r2SCAN-L predicts that CuRh3Al4 (Im-3m) has a formation energy of -0.84 eV per atom. r2SCAN gives Zr4CdSiC2 (P-6m2) a volume of 17.3 Å³ per atom. r2SCAN predicts that NbAgCo2Ni2 (Imm2) (remark: doubtful) has a formation energy of 0.00 eV per atom. HSE06 gives Sr2TiNbO6 (I4/m) a density of states within about 0.2 eV of the Fermi level of 0.191 states/eV per atom. HISS gives AuAlSSe (Pm) a theoretical band gap of 0.84 eV. rVV10 predicts that Ta2NbS6 (Cm) has a bulk modulus of 53 GPa. vdW-DF-C09 predicts that Lu4N2Te2Se (C2/m) (remark: doubtful: it includes the strain energy of another functional's geometry) has a formation energy of -1.77 eV per atom. r2SCAN+SOC predicts that TiPtAl2 (P4/mmm) has a density of states within about 0.2 eV of the Fermi level of 0.481 states/eV per atom. r2SCAN gives Sr2RuZnO6 (C2/m) a lowest optical phonon at the zone centre (negative if imaginary) of 53.14 cm⁻¹. HSE06 gives CaCdAgIn (F-43m) a density of states within about 0.2 eV of the Fermi level of 0.254 states/eV per atom, a mean Fermi velocity of 10.79 10⁵ m/s, a shear modulus (Hill average) of 18.34 GPa, a Young's modulus (Hill average) of 48.91 GPa, an elastic constant C11 of 59.75 GPa and an elastic constant C12 of 43.56 GPa. PBEsol gives Zr2ZnIn (Pmmm) a Poisson's ratio (Hill average) of 0.314, a longitudinal speed of sound in a polycrystal of 4.670 km/s, a transverse speed of sound in a polycrystal of 2.430 km/s and an elastic Debye temperature of 300.6 K. r2SCAN predicts that Ti4AlSnC2 (P-6m2) has a phonon-limited resistivity at 300 K of 15.1 μΩ cm. SCAN gives MgSc2Ti (P4/mmm) a density of states within about 0.2 eV of the Fermi level of 0.907 states/eV per atom and a mean Fermi velocity of 2.220 10⁵ m/s. HSE06 predicts that MoP (Cmcm) has a theoretical band gap of 0.00 eV. Experiment gives MoP (P-6m2) a band gap of 0 eV (a metal, no gap). optB88-vdW gives D019 Ti3Sn a volume of 18.0 Å³ per atom. r2SCAN gives AcKSe2 (R-3m) (-3% biaxial strain in the (0001) plane, other dimensions held) an energy relative to the unstrained cell of 18.19 meV/atom and a mean in-plane stress, positive in tension of -2.972 GPa. HSE06 predicts that In5PAs2Sb2 (Imm2) has a volume of 30.3 Å³ per atom. LDA (VWN) gives MnRu (Pmma) a theoretical band gap of 0.00 eV. MACE-MPA-0 (machine-learned potential) predicts that CaCu4P2 (R-3m) has a bulk modulus of 98 GPa. PBEsol gives In3Al2P3Sb2 (R3m) a lowest optical phonon at the zone centre (negative if imaginary) of 28.39 cm⁻¹. PBEsol predicts that Ta3MoW4 (Cmmm) (remark: without LO-TO splitting) has a highest zone-center phonon of 230 cm⁻¹. r2SCAN predicts that Li2TlAsI6 (R-3) has a lattice constant a of 7.365 Å, a lattice constant c of 24.30 Å, a density of 4.603 g/cm³ and a mean distance to the nearest neighbour of 2.960 Å. MS2 gives ScRhAu2 (P4/mmm) (+3% [110] uniaxial strain) a volume of 16.4 Å³ per atom. OFR2 gives ordered Ta0.6Nb0.4 (R-3m) a volume of 17.7 Å³ per atom. rVV10 gives Hf2SnPtS8 (P3m1) a volume of 22.1 Å³ per atom. r2SCAN predicts that CdHgZnSe3 (Cm) has a hole mass (harmonic mean over directions) of 0.148 m_e, a highest zone-centre vibration of the computed cell of 217.1 cm⁻¹ and an energy of mixing from Hg2ZnSe3 and Cd2ZnSe3 in the P3m1 structure of 1.780 meV/atom. Stillinger-Weber (force field) gives ordered Zn0.25Hg0.75Te (R3m) a volume of 32.2 Å³ per atom. WC predicts that Cs3AuI2 (I4/mmm) has an electron effective mass of 0.57 electron masses. HSE06 gives TaMo3Au2 (Amm2) a density of states within about 0.4 eV of the Fermi level of 0.510 states/eV per atom and a highest zone-centre vibration of the computed cell of 242.2 cm⁻¹. PET-OMat-S+D3(BJ) (machine-learned potential) gives Al3As2Sb (P3m1) a lowest optical phonon at the zone centre (negative if imaginary) of 49.65 cm⁻¹. PBEsol predicts that Zr2Ru3GeSi3 (Amm2) (remark: without LO-TO splitting) has a highest zone-center phonon of 414 cm⁻¹. r2SCAN predicts that Ta2VC (P63/mmc) (with the lattice vectors of Ta2AlC) (remark: doubtful) has a lowest optical phonon at the zone centre (negative if imaginary) of 41.12 cm⁻¹.